Calculated properties

crystal, space group, system, method, remark, calculated band gap Eg [eV], measured
In2B2PBi3, Pmm2, -, PBEsol, -, 0.00, -
ordered ZrSe1.5Te0.5, -, two-dimensional crystal, HSE06, -, 0.88, -
Y2InGaO6, P-6m2, -, mBJ, -, 4.23, -
3R-MoSSe, R3m, +2% uniaxial strain along [11-20], GW (G₀W₀@PBE), -, 0.97, "MoSSe (P3m1): band gap = 1.96 eV (film, 1 layer, 13 K, scanning tunnelling spectroscopy)"
InAlPSb, P3m1, -, PBE, doubtful: the gap is so narrow that the bands may be crossed or inverted, 0.10, -
ordered Ta1.5Nb0.5O5, Pmm2, -, r2SCAN, -, 2.22, -
Hf6BSnSi, P-6, on the lattice of Ti6BSnSi, BLYP, -, 0.00, -
CaMg4Y, P-6m2, ε_biax = +1.6% in the (0001) plane, PBE, -, 0.00, -
NaLiTaNbO6, R3, -2.4% biaxial strain in the (0001) plane, HSE06@PBE, -, 5.23, -
ordered Zr0.25Ti0.75O2, P-4m2, ε_biax = -3.6% in the (110) plane, HSE06, -, 3.42, -
Ge2PBr, -, "two-dimensional crystal, biaxial in-plane strain ε = +1%", HSE03, -, 1.57, -
Ga2Te2ClI, -, "sheet, +1.5% biaxial strain in its plane", HSE03, -, 2.36, -
NaAuC2N2, R-3, +1% biaxial strain in the (0001) plane, PBEsol+D3(BJ), -, 1.43, -
K6Si2O7, P21/c, -, HSE06+D3(BJ)-ATM, -, 5.25, -
SnGe2O6, C2, -, HSE06@PBE, -, 4.39, -
NbMo3S8, Pmm2, +3% shear strain between [100] and [001], LDA, -, 0.00, -
Fe3Co2, I4/mmm, "(001) biaxial strain, ε∥ = +2.25%, ε⊥ = 0", revPBE, -, 0.00, -
Ru3Si, Fm-3m, -, LDA (VWN), -, 0.00, -
wurtzite InP, -, -, GW (G₀W₀@PBEsol), -, 0.92, "InP (P63mc): band gap = 1.42 eV (nanostructure, 300 K, photoluminescence)"
ordered Ga0.5Al0.5N, Pmn21, -, HSE06@PBE, -, 4.03, -
ordered Ge0.125Si0.875, Amm2, keeping the SnSi7 lattice, HSE06, -, 1.17, -
M'-type YTaO4, -, "(010) biaxial strain, ε∥ = +2%, ε⊥ = 0", PBE, -, 4.08, "unstrained YTaO4 (P2/c): band gap = 5.1 eV (powder, absorption edge and luminescence excitation)"
AuAlSe2, P-3m1, -, PBEsol, -, 0.00, -
InAl2PAs2, Imm2, -, PBE, -, 1.30, -
PtTiSi2, Pmn21, -, AM05, -, 0.00, -
MnCo2Pd, P4mm, -, LDA (VWN), -, 0.00, -
SrSc2TiO6, Imm2, -, r2SCAN, -, 3.18, -
AuGaAl, F-43m, ε_biax = +1.5% in the (001) plane, SCAN, -, 0.00, -
ordered Ge0.25Si0.75, P3m1, "(0001) biaxial strain, ε∥ = +2.4%, ε⊥ = 0", PBE, -, 0.34, -
Mg2CdIn2SiO8, Cm, -, rSCAN, -, 2.00, -
BiSbS3, -, two-dimensional crystal, HSE06@PBE, -, 1.87, -
PdNiGeSi, P4mm, ε_biax = +0.8% in the (100) plane, PBEsol, -, 0.00, -